crystal & symmetry & case & theory & remark & result & observed \\
\hline
SrSi2 & R-3m & - & r2SCAN & - & density of states within about 0.2 eV of the Fermi level 0.159 states/eV per atom; Drude plasma energy (mean over directions) 2.567 eV; Drude plasma energy (in the basal plane) 2.727 eV; resistivity times mean free path, ρλ (mean over directions) 47.47 10⁻¹⁶ Ω m²; resistivity times mean free path, ρλ (in the basal plane) 40.23 10⁻¹⁶ Ω m²; resistivity times mean free path, ρλ (along c) 74.18 10⁻¹⁶ Ω m² & - \\
Ta2CO & P3m1 & on the lattice of Ta2CN & AM05 & - & density of states within about 0.2 eV of the Fermi level 0.171 states/eV per atom; mean Fermi velocity 3.676 10⁵ m/s & - \\
intermetallic Dy$_{2}$CuAu & No. 225 & - & HSE06 & - & density of states within about 0.2 eV of the Fermi level 2.936 states/eV per atom; spin polarisation near the Fermi level -86.42 %; shear modulus (Hill average) 43.00 GPa; Young's modulus (Hill average) 109.1 GPa; elastic constant C11 137.0 GPa; elastic constant C12 49.53 GPa & - \\
Ru$_{2}$SiP & No. 123 & - & r2SCAN & - & density of states within about 0.2 eV of the Fermi level 0.492 states/eV per atom; Drude plasma energy (mean over directions) 6.222 eV; Drude plasma energy (in the basal plane) 6.561 eV; Drude plasma energy (along c) 5.482 eV; resistivity times mean free path, ρλ (mean over directions) 9.421 10⁻¹⁶ Ω m²; resistivity times mean free path, ρλ (in the basal plane) 8.641 10⁻¹⁶ Ω m² & - \\
intermetallic Zr$_{4}$TiIn & No. 123 & - & r2SCAN & - & density of states within about 0.2 eV of the Fermi level 1.148 states/eV per atom & - \\
intermetallic Y$_{3}$Rh$_{2}$Ag & No. 123 & +1.5% equibiaxial strain in (001), other strain components zero & HSE06 & doubtful & density of states within about 0.2 eV of the Fermi level 0.732 states/eV per atom; energy relative to the unstrained cell 6.171 meV/atom & - \\
intermetallic BaRhAu$_{2}$ & No. 166 & - & LDA & - & density of states within about 0.2 eV of the Fermi level 0.630 states/eV per atom; mean Fermi velocity 4.529 10⁵ m/s & - \\
Sc2ZrN3 & Immm & -1.5% uniaxial strain along [010] & HSE06 & - & density of states within about 0.2 eV of the Fermi level 0.157 states/eV per atom; energy relative to the unstrained cell 3.815 meV/atom; uniaxial stress, positive in tension -7.271 GPa & - \\
intermetallic ZrPb & No. 63 & - & rev-vdW-DF2 & - & density of states within about 0.2 eV of the Fermi level 0.576 states/eV per atom & - \\
hafnium selenide Hf$_{3}$Se$_{2}$ & No. 139 & +1% [110] uniaxial strain & rVV10 & - & density of states within about 0.2 eV of the Fermi level 0.339 states/eV per atom; energy relative to the unstrained cell 1.631 meV/atom; uniaxial stress, positive in tension 2.198 GPa & - \\
intermetallic Pt$_{3}$Ni$_{2}$Au & No. 123 & - & LDA & - & density of states within about 0.2 eV of the Fermi level 1.474 states/eV per atom; spin polarisation near the Fermi level -13.30 %; largest spin moment on one atom 0.425 μB & - \\
D022-Mn$_{3}$Ga & - & -2% [001] uniaxial strain & optB88-vdW & - & density of states within about 0.2 eV of the Fermi level 0.830 states/eV per atom; mean Fermi velocity 2.779 10⁵ m/s; spin polarisation near the Fermi level -53.28 %; largest spin moment on one atom 2.883 μB & unstrained Mn3Ga (I4/mmm): ordered moment 2 μB (powder, for Mn, neutron diffraction) \\
Ti$_{4}$C$_{3}$N & No. 123 & - & rSCAN & - & density of states within about 0.2 eV of the Fermi level 0.226 states/eV per atom & - \\
intermetallic BaMn$_{2}$Sn$_{2}$ & No. 139 & - & r2SCAN & - & density of states within about 0.2 eV of the Fermi level 0.221 states/eV per atom; largest spin moment on one atom 4.259 μB & - \\
intermetallic TiAgAl$_{5}$ & No. 123 & - & SCAN & - & density of states within about 0.2 eV of the Fermi level 0.381 states/eV per atom & - \\
Sn$_{3}$Te$_{2}$Se & No. 155 & - & optB88-vdW & - & density of states within about 0.2 eV of the Fermi level 0.337 states/eV per atom & - \\